DFT results

At the DFT-PBEsol level, AgIn4AuSn4 (space group C2) shows a theoretical density of 8.430 g cm⁻³, an average nearest-neighbor distance of 2.839 angstrom, a unit-cell parameter a of 6.407 angstrom, a unit-cell edge length b of 12.00 angstrom, a lattice constant c of 6.347 angstrom and a conventional unit cell angle β of 90.15 deg.

At the DFT-PBE level, YAuIn (space group P-62m) shows a theoretical density of 9.542 g cm⁻³, an average nearest-neighbor distance of 2.944 angstrom, a unit-cell parameter a of 7.732 angstrom, a lattice constant c of 4.040 angstrom and a ⟨d⟩ from the Y site to its 11 NNs of 3.249 angstrom. Experimentally, it has a = 7.691, c = 3.907 Å (diffraction).

According to DFT-PBEsol, SbGa3O6 (space group R3) has a theoretical density of 6.534 g cm⁻³, an average nearest-neighbor distance of 1.978 angstrom, a unit-cell parameter a of 5.237 angstrom, a lattice constant c of 13.70 angstrom and a ⟨d⟩ from the Ga site to its 6 NNs of 2.024 angstrom.

At the DFT-PBE level, Mg2ZrGeO6 (space group R3) shows a theoretical density of 4.702 g cm⁻³, an average nearest-neighbor distance of 1.979 angstrom, a unit-cell parameter a of 5.203 angstrom, a lattice constant c of 13.94 angstrom and a ⟨d⟩ from the Zr site to its 6 NNs of 2.126 angstrom.

At the DFT-PBE level, B2 NiAl (space group Pm-3m) shows a theoretical density of 5.865 g cm⁻³, an average nearest-neighbor distance of 2.507 angstrom, a unit-cell parameter a of 2.895 angstrom and a ⟨d⟩ from the Al site to its 8 NNs of 2.507 angstrom. As measured, it has a density of 5.9 g/cm³ (298 K) and a = 2.881 Å (B2).

At the DFT-PBEsol level, ordered HgSe0.8Te0.2 (space group Imm2) shows a theoretical density of 7.991 g cm⁻³, an average nearest-neighbor distance of 2.672 angstrom, a unit-cell parameter a of 4.404 angstrom, a unit-cell edge length b of 21.99 angstrom, a lattice constant c of 6.207 angstrom and a ⟨d⟩ from the Hg site to its 4 NNs of 2.694 angstrom.

At the DFT-PBE level, AgCuBi2 (space group Immm) shows a theoretical density of 9.857 g cm⁻³, an average nearest-neighbor distance of 2.765 angstrom, a unit-cell parameter a of 3.413 angstrom, a unit-cell edge length b of 4.300 angstrom, a lattice constant c of 13.53 angstrom and a ⟨d⟩ from the Cu site to its 4 NNs of 2.745 angstrom.

At the PBE+D3(BJ) level, ZrS3 (space group P21/m) shows a theoretical density of 3.844 g cm⁻³, an average nearest-neighbor distance of 2.338 angstrom, a unit-cell parameter a of 5.084 angstrom, a unit-cell edge length b of 3.609 angstrom, a lattice constant c of 8.891 angstrom and a conventional unit cell angle β of 97.02 deg. In experiments on it, the density is 3.66 g/cm³ (monoclinic, 298 K) and a = 5.124, b = 3.624, c = 8.98 Å (diffraction, on the paper's own axes).

At the DFT-PBE level, zinc-blende CrSb (space group F-43m) shows a theoretical density of 5.012 g cm⁻³, an average nearest-neighbor distance of 2.654 angstrom, a unit-cell parameter a of 6.129 angstrom and a d_min(Cr–any atom) of 2.654 angstrom. Experiment gives CrSb (hexagonal, P63/mmc) a density of 7.11 g/cm³ (298 K).

At the DFT-PBEsol level, inverse perovskite Ba3PbO shows a theoretical density of 6.508 g cm⁻³, an average nearest-neighbor distance of 2.952 angstrom, a unit-cell parameter a of 5.452 angstrom and a ⟨d⟩ from the Ba site to its 2 NNs of 2.726 angstrom. Experimentally, Ba3PbO (Pm-3m) has a = 5.459 Å (diffraction).

According to DFT-PBEsol, GaAl2As3 (space group Cc) has a theoretical density of 4.220 g cm⁻³, an average nearest-neighbor distance of 2.456 angstrom, a unit-cell parameter a of 6.951 angstrom, a unit-cell edge length b of 12.04 angstrom, a lattice constant c of 6.951 angstrom and a conventional unit cell angle β of 109.5 deg.

At the DFT-r2SCAN level, Rb2Pt3S4 (space group Fmmm) shows a theoretical density of 6.429 g cm⁻³, an average nearest-neighbor distance of 2.625 angstrom, a unit-cell parameter a of 6.408 angstrom, a unit-cell edge length b of 10.92 angstrom, a lattice constant c of 13.05 angstrom and a ⟨d⟩ from the Pt site to its 4 NNs of 2.359 angstrom. In the lab, it shows a = 6.39, b = 10.84, c = 13.3 Å (diffraction, on the paper's own axes).